Calculated properties

crystal; space group; functional; shear modulus [GPa]; Young's modulus [GPa]; Poisson ratio; density [g/cm³]; hydrostatic bulk modulus [GPa]; universal anisotropy index; experiment
tetragonal As1 In1 Pd6; #123; r2SCAN; 45.2; 124; 0.38; 11.1; 167; 0.88; -
cubic B6 O13 Zn4; #217; r2SCAN; 95.2; 247; 0.30; 4.27; 201; 0.04; bulk modulus = 196 GPa (from ultrasonic elastic constants)
tetragonal Hf1 Mg2 Pt9; #123; r2SCAN; 95.1; 249; 0.31; 17.8; 219; 0.37; -
hexagonal Ga1 N1 Nb2; #194; r2SCAN; 110; 282; 0.28; 8.10; 212; 0.36; -
CaYPt2; Pmn21; r2SCAN; 33.8; 89.7; 0.33; 9.56; 84.0; 0.53; -
monoclinic chromium(III) iodide (CrI₃); #12; r²SCAN+U+rVV10; 11.1; 27.4; 0.24; 5.20; 16.4; 1.8; CrI3 (hexagonal): density = 5.32 g/cm³
tetragonal Bi1 Ca5 Si2; #140; r2SCAN; 32.8; 78.1; 0.19; 3.40; 41.6; 0.16; -
cubic Pd3 Pr1 S4; #223; r2SCAN; 34.9; 94.7; 0.36; 6.34; 111; 0.00; -
cubic Ga1 Ir1 Rh1 Zn1; #216; r2SCAN; 103; 267; 0.30; 13.3; 227; 0.11; -
orthorhombic Bi2 Mg2 Pd1; #72; r2SCAN; 15.6; 42.4; 0.36; 7.88; 49.8; 0.31; -
tetragonal Cu2 Rb2 S4 Ti1; #132; r2SCAN; 22.1; 55.2; 0.25; 3.79; 36.3; 0.33; -
orthorhombic B3 Nb1 Zr1; #63; r2SCAN; 222; 516; 0.16; 6.70; 256; 0.13; -